With HSE06, we obtain for B substituting for Zn in ScZnInO4 (R3m) (1 in 4) (remark: doubtful) a M_tot per cell of 0.499 Bohr magnetons and a largest atomic spin magnetic moment of 0.036 Bohr magnetons.

Calculations on Cd at the Zn position (Cd_Zn) (10-fold site) in Lu2 Zn17 (No. 166) (substituted fraction x = 1/34) with PET-OMAD-S (machine-learned potential) yield a ΔE_sub of 0.65 eV.

With PBEsol, we obtain for RuO2 (ruthenium(IV) oxide) (No. 205) a unit-cell parameter a of 4.812 Å, a density of 7.933 g/cc, a mean nearest-neighbour distance of 1.970 Å and a closest atom–atom distance of 1.970 Å. Experimentally, it has a = 4.859 Å (time-of-flight neutron powder diffraction). Experimentally, RuO2 (tetragonal, P42/mnm) has a density of 6970 kg/m³ (298 K).

Calculations on the (11-20) surface of HgCdSeTe (R3m) (9.1 Å film) with SCAN (remark: doubtful: it includes the strain energy of another functional's geometry) yield a surface energy of 0.21 J/m2.

With PBE, we obtain for the (010) surface plane of orthorhombic dimolybdenum carbide (thickness t = 6.1 Å) a vacuum work function of 4.17 eV. In experiments on Mo2C (phase not stated), the work function is 4.74 eV.

Calculations on the (001) surface plane of rock-salt tantalum monocarbide (No. 225) (thickness t = 11.1 Å) with PBEsol yield a mean nearest-neighbour distance of 2.173 Å, a slab thickness d between the centres of the outermost atoms of 9.041 Å and a closest atom–atom distance of 2.097 Å.

With HSE06@PBE, we obtain for a sheet of Ga2TeSe (R3m) (3 layers) (remark: doubtful) an electron affinity of 3.62 eV.

With r²SCAN, we obtain for the (010) surface plane of Cd2 Hg1 S1 Te2 (No. 44) (thickness t = 8.9 Å) a surface energy of 0.22 J/m2.

With LDA, we obtain for Bi at the Ta position (Bi_Ta) in N4 Nb2 Ta1 Ti1 (No. 156) (substituted fraction x = 1/4) (remark: doubtful: it includes the strain energy of another functional's geometry) a ΔE_sub of 7.35 eV.

Calculations on Sn substituting for Al in calcite-type AlBO3 (R-3c) (1 in 8) with r²SCAN yield a M_tot per cell of 1 Bohr magnetons and a largest atomic spin magnetic moment of 0.426 Bohr magnetons.

With LDA, we obtain for a neutral Ga vacancy (V_Ga) in ordered TiGa0.5Al0.5 (No. 65) (32-atom simulation cell) a mean density of states in a window of roughly ±0.4 eV centred on E_F of 0.824 states/eV per atom.

Calculations on a neutral S vacancy (site 6 of 7) in WNb3S7Se (P3m1) (36-atom cell) with PBE+D3(BJ) yield an average outward breathing displacement of the defect's nearest neighbours of 0.015 Å and a max. displacement of host atoms of 0.081 Å.

With PBEsol, we obtain for the (100) surface plane of In1 Ni2 Sb1 (No. 31) (thickness t = 5.7 Å) a mean nearest-neighbour distance of 2.529 Å, a slab thickness d between the centres of the outermost atoms of 4.248 Å and a closest atom–atom distance of 2.479 Å.

With PBE, we obtain for the (11-20) surface of KInS2 (R-3m) (7.9 Å film) an IP of 5.24 eV.

Calculations on 1T-titanium diselenide with optB88-vdW yield a mean density of states in a window of roughly ±0.2 eV centred on E_F of 0.288 states/eV per atom and a Fermi-surface average of v_F of 4.009 10⁵ m/s.

With PBEsol, we obtain for a neutral Al-on-Ga antisite (site 1 of 3) in In2Ga3Al3N8 (Pm) (32-atom cell) an average outward breathing displacement of the defect's nearest neighbours of -0.044 Å and a max. displacement of host atoms of 0.048 Å.

Calculations on Be4 Ni1 Si1 (No. 216) with PW91 (remark: doubtful) yield a mean density of states in a window of roughly ±0.4 eV centred on E_F of 0.248 states/eV per atom.

Calculations on the (110) surface plane of Mn1 Zn1 (No. 221) (thickness t = 6.2 Å) with PBEsol yield a net magnetic moment μ of 1.65 μB/atom.

With rVV10, we obtain for Mo1 Te8 W2 Zr1 (No. 6) (remark: doubtful: the cell and its end members may not have kept one structure) an E_mix (ref. ZrMo3Te8 and ZrW3Te8, both Pm) of 1.229 meV atom⁻¹.

Calculations on a neutral Ti vacancy (V_Ti) in TiSiO4 (titanium orthosilicate) (No. 82) (24-atom simulation cell) with PBEsol yield a M_tot per cell of 4 Bohr magnetons and a largest atomic spin magnetic moment of 0.896 Bohr magnetons.

With MACE-MPA-0 (machine-learned potential), we obtain for Ag1 Bi4 Co1 Hf12 (No. 189) a B_0 of 112 GPa.

Calculations on the (001) surface plane of MnP-type rhodium germanide (thickness t = 12.9 Å) with PBE (remark: doubtful: it includes the strain energy of another functional's geometry) yield a surface energy of 1.56 J/m2.

Calculations on cubic strontium stannate with PBE yield a maximum zone-centre phonon frequency ω_max of the modelled cell of 775.0 cm⁻¹.

With r²SCAN, we obtain for the (10-10) surface of α-Ta2C (P-3m1) (5.4 Å film) a mean nearest-neighbour distance of 2.120 Å, a slab thickness d between the centres of the outermost atoms of 3.994 Å and a closest atom–atom distance of 2.088 Å.

With r²SCAN, we obtain for neutral antisite As on the P sublattice (As_P) in ordered NiP0.5As0.5 (No. 12) (32-atom simulation cell) a mean density of states in a window of roughly ±0.4 eV centred on E_F of 0.442 states/eV per atom.

With MACE-MPA-0 (machine-learned potential), we obtain for Al1 Ga1 O3 (No. 148) a formation energy per atom of -2.58 eV per atom.

With LDA, we obtain for Nb at the Zr position (Nb_Zr) in ordered Hf0.5Zr0.5 (No. 187) (-3% biaxial strain in the (0001) plane, 1/18 doping) (remark: doubtful: it includes the strain energy of another functional's geometry) a ΔE_sub of 0.48 eV.

Calculations on Al substituting for Si (5-fold site) in SrAuSi3 (I4mm) (1 in 15) with r²SCAN yield a ΔE_sub of -0.13 eV.

With r2SCAN+D3(BJ), we obtain for a sheet of Pt1 Se2 Te2 Ti1 (No. 8) (number of layers: 2) (remark: doubtful) an IP of 4.91 eV.

With r²SCAN, we obtain for neutral interstitial S (S_i) in ordered SrSe0.75S0.25 (No. 221) (32-atom simulation cell) a max. displacement of host atoms of 0.998 Å.

Calculations on the (11-20) surface plane of CuPt-type GaAs0.5Sb0.5 (thickness t = 4.2 Å) with PET-OMat-S (machine-learned potential) yield a surface energy of 0.37 J/m2.

Calculations on a sheet of SnSSe (Cm) (2 layers) with r2SCAN+D3(BJ) yield a calculated lowest direct bandgap of 1.134 eV.